Calculated properties

tellurium dioxide (TeO2) (space group #135)
functional: rVV10
remark: without LO-TO splitting
top zone-centre optical mode: 743 cm^-1
experiment: TeO2 (P41212): highest zone-centre phonon = 786 cm⁻¹ (at 85 K, by Raman scattering, on a single crystal)

hafnium silicate (HfSiO4) (space group #141), ε_[110] = -1%, uniaxial
functional: DFT (PBEsol)
atomic volume: 10.7 Å³ per atom
experiment: unstrained HfSiO4 (I41/amd): volume = 10.73 Å³/atom (diffraction)